First-principles data

trigonal Hf$_3$TaAl$_2$C$_2$ (P3m1)
functional: r²SCAN
crystallographic density D$_x$: 10.39 g/cc
E$_{compound}$ − E$_{competing}$ phases: 38 meV/atom
cohesive energy per atom: 6.91 eV atom⁻¹
DOS at the Fermi level: 0.31 per eV per atom

In7V8ReO32 (C2/m)
functional: r²SCAN
B$_0$: 90 GPa

full-Heusler Ni$_2$ZrGa
functional: r²SCAN
crystallographic density D$_x$: 8.30 g/cc
E$_{compound}$ − E$_{competing}$ phases: 69 meV/atom
cohesive energy per atom: 4.98 eV atom⁻¹
DOS at the Fermi level: 0.80 per eV per atom

CuGe12Si16P3 (P1), interstitial C
functional: the study of a defect (r2SCAN, against HSE06's band edges)
energy of formation of the defect with the Fermi energy at the gap centre, in the growth limit that favours it: 3.15 eV
interstitial formation energy at mid-gap (elemental reference): 2.55 eV

tetragonal Ga$_4$GeSb$_2$Te (I$\bar{4}$), (110)-oriented surface
functional: r2SCAN+rVV10
surface energy: 0.74 J/m2

sodium thallium gadolinium chloride (Na2TlGdCl6) (R-3, #148)
functional: an estimate of Ce³⁺'s light (r2SCAN+U ΔSCF and a learned potential's force constants, scaled to measurement)
estimated Ce³⁺ 5d→4f emission energy: 3.54 eV

half-Heusler NiZnSb
functional: r²SCAN
enthalpy of formation: -0.24 eV atom⁻¹

triclinic Ca$_2$V$_2$O$_7$ (P$\bar{1}$)
functional: HSEsol
computed direct band gap: 4.74 eV
crystallographic density D$_x$: 3.46 g/cc
E$_{compound}$ − E$_{competing}$ phases: -40 meV/atom
observed: band gap 2.67 eV (powder, UV-visible absorption edge)

trigonal MgAs$_2$O$_6$ (P$\bar{3}$1m)
functional: HSE06
enthalpy of formation: -1.66 eV atom⁻¹

orthorhombic Nb$_6$Mo$_5$Ru (Immm)
functional: r²SCAN
elongation ratio of the Wulff shape: 1
Wulff shape flatness: 1.01
area-averaged γ of the equilibrium crystal shape (ECS): 2.89 J/m2
formation energy ΔE$_f$ for a 5 nm crystallite: 0.182 eV atom⁻¹
Wadell sphericity of the Wulff polyhedron: 0.96

monoclinic NaCaSiO$_3$(OH) (P2$_1$)
functional: r²SCAN
enthalpy of formation: -2.63 eV atom⁻¹

rhombohedral Bi$_2$SnSe$_4$ (R$\bar{3}$m)
functional: optB86b-vdW
cell volume per atom: 28.4 Å³/atom

tetragonal Cd$_{12}$Zn$_3$PdTe$_{16}$ (I$\bar{4}$2m)
functional: r2SCAN+rVV10
shear modulus G: 13 GPa
E-modulus: 36 GPa

triclinic Zr$_3$SnO$_8$ (P1)
functional: r²SCAN
computed direct band gap: 4.08 eV

monoclinic BeP$_2$ (C2/c)
functional: r2SCAN+rVV10
CBM effective mass: 0.47 m0

tetragonal V$_2$W$_4$Mo$_3$ (I4/mmm)
functional: r²SCAN
net spin moment: 0.00 μB/atom

tetragonal ZrBe$_8$Sn$_7$As$_{16}$ (I$\bar{4}$), (100)-oriented surface
functional: r²SCAN
surface energy: 0.83 J/m2

tetragonal Ag$_3$Cd (I4/mmm)
functional: r2SCAN+rVV10
net spin moment: 0.00 μB/atom

cubic Mg$_6$GeO$_8$ (Fm$\bar{3}$m), (100)-oriented surface
functional: r²SCAN
remark: on (100), with the saddle 1.44 eV below the gas
dissociative adsorption barrier of gas-phase NH$_3$ with the functional used in this calculation: 0.00 eV

tetragonal ScTiVO$_4$ (P4$_3$22)
functional: r2SCAN+U
net spin moment: 0.00 μB/atom

orthorhombic Y$_2$NiGaGe$_5$ (Amm2), (001)-oriented surface
functional: RPBE
RPBE E$_{ads}$(N$_2$, molecular): -0.44 eV

orthorhombic Y$_3$CoO$_6$ (Cmc2$_1$)
functional: r2SCANh
computed band gap E$_g$: 2.52 eV

tetragonal Ba$_3$SnO$_5$ (I4/mcm)
functional: r²SCAN
shear modulus G: 36 GPa
E-modulus: 91 GPa

KBePO4 (Pna21)
functional: r²SCAN
crystallographic density D$_x$: 2.72 g/cc
E$_{compound}$ − E$_{competing}$ phases: -85 meV/atom
cohesive energy per atom: 5.47 eV atom⁻¹